Calculated properties

PBEsol predicts that ordered AlP0.875As0.125 [Pmm2] (uniaxially strained by +2% along [010]) has a volume of 21.0 Å³ per atom.
PBE+U predicts that RbNiMo2O8 [P-3m1] has a volume of 18.5 Å³ per atom.
PBEsol predicts that LaYSc2O6 [P4/mmm] has a volume of 12.8 Å³ per atom.
PBE predicts that Mn6IrPtN2 [P4/mmm] (remark: doubtful) has a volume of 11.9 Å³ per atom.
TPSS gives GaAlO3 [R3m] (+2% biaxial strain in the (0001) plane) a volume of 10.1 Å³ per atom.
r2SCAN predicts that cubic KNbO3 (uniaxially strained by -1.2% along [111]) has a volume of 12.7 Å³ per atom. When unstrained KNbO3 (P4mm) is measured, the volume is 12.98 Å³/atom (diffraction).
PBEsol gives Sc2GaAlO6 [Cm] a volume of 10.6 Å³ per atom.
SevenNet-l3i5 (machine-learned potential) gives VO2 [I41/amd] a volume of 11.5 Å³ per atom. When VO2 (P21/c) is measured, the volume is 9.84 Å³/atom (diffraction).
PET-OMAD-S (machine-learned potential) predicts that CaSrTi2O6 [P4/mmm] (at 12 GPa) has a volume of 10.9 Å³ per atom.
MACE-MPA-0 (machine-learned potential) predicts that SrAl2Si2 [P-3m1] has a volume of 22.6 Å³ per atom.
rSCAN predicts that ordered ZnSe0.25S0.75 [P-43m] (under 10 GPa pressure) has a volume of 18.2 Å³ per atom.
SevenNet-0 (machine-learned potential) gives ordered Sc0.5In0.5N [P4/mmm] (uniaxially strained by +1% along [001]) a volume of 12.3 Å³ per atom.
MACE-MPA-0 (machine-learned potential) gives TaNbWC3 [P3m1] a volume of 11.0 Å³ per atom.
PBEsol gives Nb3AlC2 [P63/mmc] (biaxial ε∥ = -2%, (0001) plane) a volume of 12.9 Å³ per atom.
LDA gives Hg2Zn4Se3Te3 [P3m1] a volume of 26.2 Å³ per atom.
r2SCAN gives Ba3PbS4 [Pm-3m] a volume of 31.9 Å³ per atom.